First-principles data

cubic perovskite barium zirconate / HSE06 / theoretical direct band gap: 4.98 eV / theoretical Eg^SOC: 4.69 eV / volumetric mass density: 6.23 g/cc / ΔE vs. competing phases: -48 meV/atom [lab value: smallest direct gap = 4.89 eV (cubic perovskite, UV-visible transmittance), band gap = 5.3 eV (cubic perovskite), density = 6.26 g/cm³ (cubic, theoretical density)]
OsNb15N16 (Fmm2) / r2SCAN / magnetic moment per atom: 0.00 μB/atom
AgVI3 (R-3) / r²SCAN+U+rVV10 / exfoliation energy (E_exf): 15.5 meV/Å²
Sc5Si3 (P63/mcm) / r2SCAN / mean atomic volume: 19.6 Å3/atom
Mg6Pt5Cu (P2/m) / r2SCAN / magnetic moment per atom: 0.00 μB/atom
Fe2 Si2 Zr1 (I4/mmm), (001) surface plane / r2SCAN (remark: on the Zr side of (001), next to Zr) / DFT-r2SCAN reaction barrier for H2 dissociation from the adsorbed molecular precursor: 0.37 eV / energy barrier for dissociating gaseous H2 on the surface (r²SCAN): 0.049 eV / final-state energy for H2 dissociation onto adjacent sites (r2SCAN): -0.69 eV / ETS for H2 dissociation in r2SCAN: 0.05 eV
Tm3CrO6 (R-3) / r²SCAN+U / formation enthalpy: -3.68 eV atom⁻¹
(C6H13N2)(H2AsO4)·H2O (P-1) / r²SCAN+rVV10 / modulus of rigidity (G): 8 GPa / tensile modulus: 21 GPa
Cu2 S2 Se2 Sn1 Zn1 (Fmm2), P_i center / r²SCAN, against HSE06's band edges / donor level below the CBM: 0.30 eV / acceptor level position above Ev: 0.75 eV / deepest defect energy level (above the VBM or below the CBM, whichever is closer): 0.30 eV
chalcopyrite copper gallium telluride / DD-r²SCANH with spin-orbit coupling / theoretical band gap: 1.00 eV [lab value: band gap = 1.23 eV (chalcopyrite)]
LiAlSe2 (lithium aluminum selenide) (Pna21), (120) surface plane / r2SCAN / γ_surf: 0.52 J/m2
Ga1 P1 S1 Zn1 (Pmn21) / r2SCAN / volumetric mass density: 4.12 g/cc / ΔE vs. competing phases: 27 meV/atom / atomisation energy per atom: 3.39 eV atom⁻¹
Bi8 Br4 Mn1 S16 Sb3 (P-1) / r²SCAN+rVV10 / formation enthalpy: -0.50 eV atom⁻¹
chalcopyrite zinc germanium arsenide / r2SCAN / mean atomic volume: 22.6 Å3/atom [lab value: volume = 22.40 Å³/atom (diffraction)]
Lu12 O28 Ru1 Ta3 (C2) / r2SCAN / volumetric mass density: 9.52 g/cc / ΔE vs. competing phases: 7 meV/atom / atomisation energy per atom: 7.17 eV atom⁻¹
Ag1 In1 Te4 Zn2 (I-4), (110) surface plane / r²SCAN+rVV10 (remark: may be polar) / γ_surf: 0.46 J/m2
Al1 Cs1 Te3 (P21/c) / r2SCAN / volumetric mass density: 4.33 g/cc / ΔE vs. competing phases: 5 meV/atom / atomisation energy per atom: 3.03 eV atom⁻¹
Ga1 In8 O28 Si7 (Cm) / B3LYP (remark: the magnetic order is undecided) / largest local moment: 0.41 Bohr magnetons / spontaneous magnetization: 0.02 T
As4 Ga4 S1 Zn1 (R3m) / r2SCAN / formation enthalpy: -0.54 eV atom⁻¹
MnB2O4 (P21/c), gap: HSE06, wavelength: 589, thickness: 500 / r²SCAN+U / theoretical EP at the smallest direct gap: 0.00 eV
YAl (Cmcm) / r²SCAN, for its lowest face / surface formation energy per unit area: 0.83 J/m2 / workfunction ϕ: 3.07 eV
Ge15 In16 Os1 Te48 (P31m) / r²SCAN+rVV10 / B0: 27 GPa
Ag40 Bi1 S32 Sb7 (Cm) / r²SCAN with spin-orbit coupling / r2SCAN overall share of conduction-band-edge spins along a single axis: 89 % / ΔE_valley (VBM, r2SCAN): 0.000 meV
Mg3CdZn12Te16 (I-4m2) / HSEsol / theoretical Eg^SOC: 1.97 eV / volumetric mass density: 5.35 g/cc / ΔE vs. competing phases: 10 meV/atom